First-principles data

PBEsol predicts that LaSb [P4/mmm] has a ΔHf of -1.09 eV per atom. Experimentally, LaSb (Fm-3m) has a formation enthalpy of -261.1 kJ/mol (300 K, direct-reaction isoperibol calorimetry).
PBEsol gives SrRhGe3 [I4mm] a ΔHf of -0.63 eV per atom.
WC gives Al2GeO5 [Cmcm, #63] (remark: doubtful: it includes the strain energy of another functional's geometry) a ΔHf of -2.49 eV per atom.
MACE-MPA-0 (machine-learned potential) predicts that the Y-Zn-Al compound Y3ZnAl2 [P-3m1, #164] has a ΔHf of -0.41 eV per atom.
GAM gives ordered AuInTe0.75Se1.25 [P1, #1] a ΔHf of -0.28 eV per atom.
LDA predicts that the Sc-Bi compound Sc5Bi [Cmmm, #65] (remark: doubtful: it includes the strain energy of another functional's geometry) has a ΔHf of -0.25 eV per atom.
r2SCAN predicts that CdHg4Te5 [I-4] has a ΔHf of -0.27 eV per atom.
TM predicts that Mg4YPt2 [P42/mnm] (remark: doubtful: it includes the strain energy of another functional's geometry) has a ΔHf of -0.56 eV per atom.
MACE-MPA-0 (machine-learned potential) gives manganese iron cobalt germanide (Mn3FeCoGe3) [P6_322, #182] a ΔHf of -0.14 eV per atom.
HSE06 predicts that manganese chromium aluminum boride (Mn3CrAl4B4) [Cm, #8] has a ΔHf of 0.10 eV per atom.
PET-OMat-S (machine-learned potential) gives PdNiGeSi [Pmc2_1, #26] a ΔHf of -0.41 eV per atom.
HSE06 gives the Ca-Rh compound Ca2Rh [I4/mcm, #140] (remark: doubtful: it includes the strain energy of another functional's geometry) a ΔHf of -0.38 eV per atom.
PBEsol predicts that calcium vanadium sulfide (Ca6VS8) [Fm-3m, #225] has a ΔHf of -1.88 eV per atom.
HSE06 predicts that VTlF2 [R-3m] (remark: doubtful: it includes the strain energy of another functional's geometry) has a ΔHf of -2.26 eV per atom.
LDA gives barium silicide (BaSi2) [P6/mmm, #191] (remark: doubtful: it includes the strain energy of another functional's geometry) a ΔHf of -0.41 eV per atom. In experiments on BaSi2 (Pnma), the formation enthalpy is -140 kJ/mol, or -0.484 eV/atom (powder, Knudsen effusion vapour pressures).
PBEsol gives the Ba-Rh-Ag-In compound BaRhAg2In4 [R-3m, #166] a ΔHf of -0.27 eV per atom.
WC predicts that zinc indium selenide (Zn3In2Se6) [R3, #146] has a ΔHf of -0.56 eV per atom.
HSE06 gives Y4SnC2Bi [P-6m2, #187] (remark: doubtful: it includes the strain energy of another functional's geometry) a ΔHf of -0.71 eV per atom.
PET-OMat-S (machine-learned potential) predicts that the Ti-Mo-Al compound Ti3Mo2Al [P4/mmm, #123] has a ΔHf of -0.22 eV per atom.
LDA gives the Ru-Cu-Al compound RuCuAl3 [I4mm, #107] (remark: doubtful: it includes the strain energy of another functional's geometry) a ΔHf of -0.42 eV per atom.
PBEsol predicts that Cs2KMoBr4Cl2 [I4/mmm, #139] has a ΔHf of -1.49 eV per atom.
PET-MAD-S 1.6 (machine-learned potential) predicts that titanium niobium germanide (TiNb2Ge2) [P4/mbm, #127] has a ΔHf of -0.59 eV per atom.
MACE-MPA-0 (machine-learned potential) gives Gd4MnFe3Si4 [I-42m] a ΔHf of -0.61 eV per atom.
PBEsol predicts that the Mg-Y-Ag compound MgYAg6 [C2/m, #12] has a ΔHf of -0.21 eV per atom.
r2SCAN predicts that ordered Hf1.5Zr0.5CN [C2/m, #12] has a ΔHf of -1.58 eV per atom.
HSE06 gives the Pt-Ni-Cu-Al compound PtNi4CuAl4 [Amm2, #38] (remark: doubtful: it includes the strain energy of another functional's geometry) a ΔHf of -0.65 eV per atom.
rev-vdW-DF2 predicts that Ba2Pt6SiAs [R-3m, #166] (remark: doubtful: it includes the strain energy of another functional's geometry) has a ΔHf of -0.64 eV per atom.
LDA predicts that CdSnPAs [I2_12_12_1, #24] (remark: doubtful: it includes the strain energy of another functional's geometry) has a ΔHf of -0.07 eV per atom.
PBEsol gives ordered Zn2PBr0.5Cl0.5 [I-4, #82] a ΔHf of -0.49 eV per atom.
HSE06 predicts that Sc2PBi [P6_3/mmc, #194] (remark: doubtful: it includes the strain energy of another functional's geometry) has a ΔHf of -1.26 eV per atom.
LDA gives the Ti-Ir compound Ti4Ir3 [R-3, #148] (remark: doubtful: it includes the strain energy of another functional's geometry) a ΔHf of -0.82 eV per atom.
PET-OMAD-S (machine-learned potential) gives the Sc-Pt-Zn compound ScPt2Zn [P6_3/mmc, #194] a ΔHf of -0.90 eV per atom.